PBEsol gives zincblende GaSb (biaxially strained by +1% in the (001) plane) (remark: without LO-TO splitting) a highest optical phonon frequency at Γ of 217 cm-1. Measurements on unstrained GaSb (zinc blende, F-43m) find a highest zone-centre phonon of 225.6 cm⁻¹ (Raman scattering).
HSE06 gives Ba2ZrSnO6 (space group P4/mmm) a V/N of 14 A^3/atom.
vdW-DF-cx gives rhombohedral InAuSe2 (space group R3m) a density of states within about 0.2 eV of the Fermi energy of 0.258 states/eV per atom and an average Fermi velocity of 3.657 10⁵ m/s.
r2SCAN gives monoclinic ordered CaTe0.6S0.2Se0.2 (space group Cm) an orientationally averaged effective hole mass (harmonic average) of 0.390 m0.
r2SCAN predicts that tetragonal AlWCo2 (space group P4/mmm) has a V/N of 12 A^3/atom.
HISS gives Y2AgAuTe (space group P-6m2) (at 1.5 GPa) a frequency of the lowest Γ-point optical mode (negative values denote imaginary frequencies) of 53.63 cm-1.
HSE06 predicts that monoclinic HgLi2SiS3Se (space group Cm) has a theoretical band-gap energy of 2.6 eV.
HSE06 predicts that tetragonal Ga3NP2 (space group I-4m2) (ε = -3% along [001], all other strain components zero) has a theoretical direct gap Eg,dir of 1.288 eV.
HSE06 predicts that L10 PtV ((001) plane strained biaxially by +2%, remaining dimensions unchanged) has a theoretical band-gap energy of 0.0 eV.
PET-OMat-S (machine-learned potential) predicts that orthorhombic NbTiN2 (space group Pmma) has a V/N of 10 A^3/atom.
r2SCAN predicts that orthorhombic CuLi4NBrCl (space group Imm2) (biaxially strained by -0.5% in the (010) plane) has a maximum distance from Li to its first-shell neighbors of 1.992 Å and a strain perpendicular to the (010) plane of 0.327 %.
r2SCAN predicts that tetragonal PdBaGe3 (space group I4mm) (0.5 GPa) (remark: without LO-TO splitting) has a highest optical phonon frequency at Γ of 204 cm-1.
r2SCAN predicts that cubic NbAlSr2O6 (space group Fm-3m) (biaxially strained by +0.5% in the (110) plane) has a V/N of 12 A^3/atom.
AM05 predicts that tetragonal SbSO (space group I4/mmm) (+1% axial strain in the [110] direction) has a V/N of 18 A^3/atom.
LDA predicts that trigonal PdTe2 (space group P-3m1) has a density of states within about 0.2 eV of the Fermi energy of 0.476 states/eV per atom and an average Fermi velocity of 6.748 10⁵ m/s.
PBEsol gives Cd3Zn3S4Se2 (space group P3m1) a bulk modulus K of 64 GPa.